First-principles data

Task: estimate the r2SCAN result for rhombohedral Mg₄S₃O₅ (R3, no. 146).
Answer: ΔHf -1.55 eV per atom

Task: estimate the PBEsol+D3(BJ) result for tetragonal In₂Se₅ (I4/m, no. 87).
Answer: electron effective mass 0.20 m0

Q: What does PBEsol give for stannite Cu₂ZnGeTe₄ (-1.5% uniaxial strain along [100])?
A: The atomic volume is 26.5 A^3/atom.

Task: estimate the PBEsol result for orthorhombic Hg₃Zn₂Se₅ (Imm2, no. 44).
Answer: lowest q = 0 optical phonon frequency ν_opt (minus sign if imaginary) 21.31 1/cm, lattice thermal conductivity (κxx + κyy + κzz)/3 at 300 K 1.106 W m⁻¹ K⁻¹ and average lattice thermal conductivity of the isotopically pure crystal at 300 K 1.111 W m⁻¹ K⁻¹

Q: What does rVV10 give for monoclinic Hf₃Te₂SeH₃I₃ (Cm, no. 8)?
A: The hole effective mass (harmonic mean over directions) is 0.662 m0, the arithmetic mean of the Voigt and Reuss shear moduli is 21.09 GPa, the E_Hill is 53.41 GPa, the highest Γ-point phonon frequency of the simulation cell is 970.5 1/cm, the enthalpy of mixing ΔH_mix from the R3m end members HfTeHI and HfSeHI is 1.260 meV per atom and the VRH Poisson's ratio is 0.266.

Q: What does r2SCAN give for CdZn4S2Te3 (R3m) (-1.6% biaxial strain in the (10-10) plane)?
A: The lowest q = 0 optical phonon frequency ν_opt (minus sign if imaginary) is 26.88 1/cm.

Task: estimate the PET-MAD-S 1.6 (machine-learned potential) result for RhPt5 (C2/m).
Answer: atomic volume 15.1 A^3/atom

Q: What does PBEsol give for monoclinic Lu₂Te₃ (P2₁/m, no. 11)?
A: The ΔHf is -1.26 eV per atom.

Task: estimate the HSE06 result for hexagonal YCu₂Zn₃ (P6/mmm, no. 191).
Answer: ΔHf -0.33 eV per atom

Task: estimate the r2SCAN result for monoclinic InB₃N₄ (Cm, no. 8) (-0.5% biaxial strain in the (001) plane).
Answer: atomic volume 8.6 A^3/atom

Task: estimate the BLYP result for rhombohedral Cd₃ZnTe₄ (R3m, no. 160).
Answer: computed direct band gap 0.586 eV

Q: What does PBEsol give for cubic ScCuNiSn (F-43m, no. 216)?
A: The computed bandgap energy is 0.00 eV.

Task: estimate the r2SCAN result for chalcopyrite AgAlS₂ (+1% uniaxial strain along [001]).
Answer: lowest q = 0 optical phonon frequency ν_opt (minus sign if imaginary) 37.76 1/cm, average ε∞ 5.261, zero-frequency electronic refractive index (directional average) 2.294 and optical birefringence (extraordinary minus ordinary) -0.067
As measured, unstrained AgAlS2 (chalcopyrite, I-42d) has a refractive index of 2.3.

Q: What does MS-B86bl give for rhombohedral TlAsF₆ (R-3, no. 148)?
A: The ΔHf is -1.99 eV per atom.

Q: What does HSE06 give for trigonal Mo₂RhS₂Se₄ (P3m1, no. 156)?
A: The computed bandgap energy is 0.00 eV.

Q: What does r2SCAN give for trigonal VNb₂ (P-3m1, no. 164)?
A: The electron-phonon resistivity at 300 K is 38.7 uOhm cm.

Q: What does PET-OMat-S (machine-learned potential) give for ZnN6 (C2) (-2.4% biaxial strain in the (001) plane)?
A: The atomic volume is 14.9 A^3/atom.

Q: What does PBEsol give for tetragonal Ca₂La₄Sn₂CN (I4/mmm, no. 139)?
A: The atomic volume is 25.6 A^3/atom.

Task: estimate the HSE06+D3(BJ) result for trigonal ZrTiSnTe₆ (P3m1, no. 156).
Answer: electronic density of states near the Fermi level (within about 0.2 eV) 0.234 states/eV per atom

Task: estimate the r2SCAN result for cubic TiCr₃N₄ (Pm-3m, no. 221) (remark: not the ground state).
Answer: ΔHf -1.08 eV per atom

Task: estimate the HSE06 result for triclinic AgTlSnClF₅ (P1, no. 1).
Answer: computed bandgap energy 4.58 eV

Task: estimate the PBEsol result for tetragonal Na₂BaSnO₄ (I-42m, no. 121).
Answer: average ε∞ 3.587, zero-frequency electronic refractive index (directional average) 1.894 and optical birefringence (extraordinary minus ordinary) 0.013

Task: estimate the PBEsol result for monoclinic HfO₂ (+1.5% shear strain between [100] and [010]).
Answer: εs 18.3
As measured, unstrained HfO2 (monoclinic, P21/c) has a static permittivity of 18 (298 K, approximate).

Task: estimate the HISS result for trigonal In₂Ga₂STe₃ (P3m1, no. 156).
Answer: computed direct band gap 1.226 eV

Q: What does PBEsol give for monoclinic Zn₄Se₃Te (Cm, no. 8)?
A: The bulk modulus B0 is 60 GPa.

Task: estimate the rev-vdW-DF2 result for orthorhombic SiC (Cmmm, no. 65) (at 8 GPa).
Answer: atomic volume 13.6 A^3/atom
Experimentally, SiC (R3m) at ambient pressure has a volume of 10.36 Å³/atom (diffraction).

Task: estimate the BEEF-vdW result for tetragonal Sc₄IrZn₃ (P4/mmm, no. 123).
Answer: electronic density of states near the Fermi level (within about 0.2 eV) 0.715 states/eV per atom

Q: What does HISS give for orthorhombic Ir₆Zn₃ZrAl₂ (Immm, no. 71) (-1.5% biaxial strain in the (100) plane)?
A: The computed bandgap energy is 0.00 eV.

Task: estimate the EAM (force field) result for Pt3Pd (Pm-3m).
Answer: bulk modulus B0 284 GPa

Q: What does MACE-MPA-0 (machine-learned potential) give for Nb3Mn2Fe (P4/mmm) (remark: without LO-TO splitting)?
A: The maximum zone-center phonon frequency (no LO-TO splitting) is 247 1/cm.

Task: estimate the HSE06 result for monoclinic Li₂YAlSe₂S₂ (C2, no. 5).
Answer: computed direct band gap 3.911 eV

Task: estimate the M08-HX result for hexagonal InCl (P6₃/mmc, no. 194).
Answer: computed direct band gap 4.339 eV